First-principles data

Within DFT (r2SCAN), the (2-1-13) surface of Na8UO6 in R-3 is found to have a surface energy of 0.33 J/m².

Ga3In2Na5O10 in P-1 was studied in hybrid DFT (HSE06), where its calculated band gap equals 4.29 eV.

VScO3 in R-3 was studied in hybrid DFT (HSE06), where its calculated band gap equals 2.97 eV.

Within DFT (r2SCAN), Zr16N17 in P-3m1 is found to have a resistivity times mean free path of 15.8 10⁻¹⁶ Ω m², a resistivity times mean free path, along the best axis of 10.7 10⁻¹⁶ Ω m², a resistivity times mean free path, along the worst axis of 371.2 10⁻¹⁶ Ω m² and a spin polarisation of the current, negative for the minority spin of 0.00 %.

Within DFT (PBEsol), Ga2Ge2O7 in Fd-3m is found to have a bulk modulus of 218 GPa.

Within hybrid DFT (HSE06), MgZn2O3 in Cmc21 is found to have a calculated least direct gap of 3.43 eV. Measurements on MgZn2O3 (alloy, P63mc) find a band gap of 3.99 eV (film, optical transmission).

Mo3AlSi2ON8H3 in Cm was studied in r²SCAN+D4, where its formation energy equals -1.09 eV per atom.

Sc23MoSe24S24 in P1 was studied in DFT (r2SCAN), where its density equals 4.08 g/cm³, its energy above competing phases equals 91 meV/atom and its cohesive energy equals 4.83 eV/atom.

Within HSEsol, BiKO2 in C2/c is found to have a calculated least direct gap of 2.66 eV, a calculated band gap with spin-orbit coupling of 2.65 eV, a density of 6.25 g/cm³ and an energy above competing phases of -41 meV/atom.

GaZrGe in Cmcm was studied in DFT (r2SCAN), where its density equals 7.06 g/cm³, its energy above competing phases equals 81 meV/atom, its cohesive energy equals 4.69 eV/atom and its states at Fermi level equals 0.38 per eV per atom.

Within r²SCAN+rVV10, TaSe2 in P-3 is found to have a formation energy of -0.93 eV per atom.

Be27S26 in F-43m was studied in DFT (r2SCAN), where its shear modulus equals 66 GPa and its Young's modulus equals 160 GPa.

V2SrF12 in P2_1 was studied in r²SCAN+U+rVV10, where its density equals 3.35 g/cm³ and its energy above competing phases equals 28 meV/atom.

AlInO3 in P6_3mc was studied in DFT (r2SCAN), where its density equals 5.80 g/cm³, its energy above competing phases equals 39 meV/atom and its cohesive energy equals 5.44 eV/atom.

Cr3Fe2O12 in Pbcn was studied in r²SCAN+U+rVV10, where its magnetic moment equals 0.00 μB per atom.

Y6Al2N in Fm-3m was studied in r²SCAN+rVV10, where its density equals 4.56 g/cm³, its energy above competing phases equals 75 meV/atom, its cohesive energy equals 4.91 eV/atom and its states at Fermi level equals 0.82 per eV per atom.